DFT results

[SCAN] TaAu (P4/nmm), under uniaxial strain of +1.2% in the [100] direction: calculated band gap = 0.00 eV
[PBEsol] Hf3NbN4 (P-6m2): bulk modulus = 292 GPa
[MACE-MPA-0 (machine-learned potential)] ZrVNb2N4 (P3m1): shear modulus (Hill average) = 155.8 GPa, Young's modulus (Hill average) = 396.7 GPa, elastic constant C11 = 511.6 GPa, elastic constant C12 = 160.6 GPa, elastic constant C13 = 190.5 GPa, elastic constant C33 = 523.2 GPa
[HSE06] In2GaP3 (I-4m2), biaxially strained by -2.25% in the (001) plane: calculated band gap = 1.71 eV
[r2SCAN] GeSiO4 (Cmmm) (remark: without LO-TO splitting): highest zone-center phonon frequency = 906 cm-1
[MACE-MPA-0 (machine-learned potential)] Co2CuAl (Fm-3m): lowest optical phonon at the zone centre (negative if imaginary) = 179.3 cm⁻¹
[MACE-MPA-0 (machine-learned potential)] BaPdN (P42/mmc): volume = 21.7 Å³/atom
[LDA] Al2S2ClBr (Cm), under biaxial strain of +2.4% in the (010) plane, other dimensions fixed: calculated smallest direct gap = 3.104 eV
[PET-MAD-S 1.6 (machine-learned potential)] KTlH2Cl4 (I422): elastic constant C44 = 6.82 GPa, Poisson's ratio (Hill average) = 0.306, longitudinal speed of sound in a polycrystal = 2.935 km/s, transverse speed of sound in a polycrystal = 1.553 km/s, elastic Debye temperature = 178.7 K
[optPBE-vdW] Cs2Be2BrCl5 (Cm): formation energy = -1.92 eV/atom
[HSE06] Cs2KCo3Se6 (C2/m) (remark: without LO-TO splitting): highest zone-center phonon frequency = 289 cm-1
[HSE06] LiRu2B2 (P4/mbm): formation energy = -0.44 eV/atom
[LDA] CoInSn4 (P4/mmm): volume = 23.3 Å³/atom
[r2SCAN] Y3Fe2Hg (P4/mmm) (remark: not the ground state; doubtful: it relaxed to a cell whose proportions differ from the given one's by over 8%): net magnetic moment = 0.62 μB/atom
[rVV10] SnPtS3Se (Cm), under uniaxial strain of +2% in the [001] direction: lowest optical phonon at the zone centre (negative if imaginary) = 84.68 cm⁻¹
[HSE06] TlGe2Sb (I-42d): density of states within about 0.2 eV of the Fermi level = 0.039 states/eV per atom
[r2SCAN+D3(BJ)] TaO2 (tantalum dioxide) (P-3m1): volume = 12.5 Å³/atom; vs experimental value: TaO2 (I41/a): volume 11.31 Å³/atom (diffraction)
[PBEsol] Li2ZnSiSe4 (I-4), same cell size and shape as Li2CdSiSe4: calculated smallest direct gap = 2.451 eV
[SevenNet-0 (machine-learned potential)] H4NF-III, applied [110]–[001] shear of +1.5%: lowest optical phonon at the zone centre (negative if imaginary) = 186.2 cm⁻¹
[r2SCAN] HgZn4Te5 (R3m), pressurized to 2 GPa: lowest optical phonon at the zone centre (negative if imaginary) = 18.88 cm⁻¹
[r2SCAN] Na2Te5 (C2/m): lowest optical phonon at the zone centre (negative if imaginary) = -30.52 cm⁻¹
[r2SCAN+SOC] YHfAg (P21/m): density of states within about 0.4 eV of the Fermi level = 0.778 states/eV per atom
[PBEsol] ZnTe (zinc telluride) (remark: doubtful): static dielectric constant = 11.5; vs experimental value: static permittivity 9.7 (cubic, 298 K)
[r2SCAN+rVV10] Ge2BiSbS5 (R3m) (remark: without LO-TO splitting): highest zone-center phonon frequency = 291 cm-1
[Stillinger-Weber (force field)] HgZn3S4 (Cm), pressurized to 1 GPa: volume = 20.9 Å³/atom
[SG4] RuIrGeSi (P4mm): volume = 13.4 Å³/atom
[rVV10] VReS3Se (P3m1), same cell size and shape as WReS3Se: net magnetic moment = 0.11 μB/atom
[r2SCAN] ScGe2SbSe5 (Cm): formation energy = -0.66 eV/atom
[MACE-MPA-0 (machine-learned potential)] TaWN (P31m): volume = 13.0 Å³/atom
[HSE06+D3] TiSeHI (R3m): calculated smallest direct gap = 2.115 eV
[HSE06] Ga2B2N3As (Cm): calculated smallest direct gap = 0.931 eV, hole mass (harmonic mean over directions) = 0.380 m_e
[r2SCAN+D3(BJ)] Cs2Sn2Br5Cl (Pmc21): mean electronic relative permittivity = 3.719, long-wavelength refractive index (mean over directions) = 1.929